First-principles data

CrAlC [R-3m] by rev-vdW-DF2 → atomic volume 10.4 Å^3/atom
ordered Ga0.75Al0.25N [Pm], ε_biax = -1% in the (001) plane by PBEsol → atomic volume 11.0 Å^3/atom
AlB5N6 [P-62m], -1.5% uniaxial strain along [1-100] by PET-MAD-S 1.6+D3(BJ) (machine-learned potential) → atomic volume 9.5 Å^3/atom
SnC [P63mc] by r2SCAN → atomic volume 16.0 Å^3/atom
TiNbVN3 [Imm2], -1.5% uniaxial strain along [100] by SevenNet-l3i5 (machine-learned potential) → atomic volume 9.8 Å^3/atom
rock-salt AgF by revPBE → atomic volume 16.9 Å^3/atom; vs measured: volume 14.89 Å³/atom (diffraction)
MnFePd3Ni3 [P4mm], -1.5% biaxial strain in the (001) plane by PBEsol → atomic volume 12.4 Å^3/atom
2H-SiC, ε_biax = +1.5% in the (10-10) plane by GFN1-xTB (tight binding) → atomic volume 11.6 Å^3/atom; vs measured: unstrained SiC (P63mc): volume 10.34 Å³/atom (diffraction)
HfN [P63/mmc], +1.6% uniaxial strain along [0001] by r2SCAN → atomic volume 11.6 Å^3/atom; vs measured: unstrained HfN (Fm-3m): volume 11.53 Å³/atom (diffraction)
SrCaTi2O6 [Imm2] by PBE+U → atomic volume 12.1 Å^3/atom
Pt3Cu5 [P2/m] by EAM (force field) → atomic volume 12.3 Å^3/atom
La2In3Sn2Pb [Pmmm] by PBEsol → atomic volume 27.5 Å^3/atom
ordered Hg0.5Cd0.5Te [R3m] by r2SCAN+D3(BJ)-ATM+SOC → atomic volume 34.7 Å^3/atom
Ba3ZrTi2O9 [Pmm2], uniaxially strained by -2.4% along [010] by PET-OMat-S (machine-learned potential) → atomic volume 14.0 Å^3/atom
rock-salt MgSe [Fm-3m] by r2SCAN → atomic volume 20.4 Å^3/atom
NaYAsBr [R3m], external pressure of 8 GPa by LDA → atomic volume 21.5 Å^3/atom
GaAl2B2As5 [Imm2], uniaxially strained by -2% along [100] by PBEsol → atomic volume 18.5 Å^3/atom
InAlPSb [P3m1], ε_biax = -1% in the (10-10) plane by PBE → atomic volume 27.6 Å^3/atom
B2 RhAl [Pm-3m] by PBEsol → atomic volume 13.1 Å^3/atom
WRu [R-3m] by PET-MAD-S 1.6 (machine-learned potential) → atomic volume 14.9 Å^3/atom
WSe3 [Pm-3m] by rSCAN → atomic volume 29.5 Å^3/atom
ordered Sn0.5Ge0.5Te [Cm], ε_biax = +0.75% in the (001) plane by PBEsol → atomic volume 28.6 Å^3/atom
AlB3N4 [Imm2], external pressure of 6 GPa by GFN1-xTB (tight binding) → atomic volume 9.2 Å^3/atom
ordered Zn0.5Hg0.5I2 [P-4m2], ε_biax = +2.4% in the (001) plane by PET-OMat-S+D3(BJ) (machine-learned potential) → atomic volume 38.2 Å^3/atom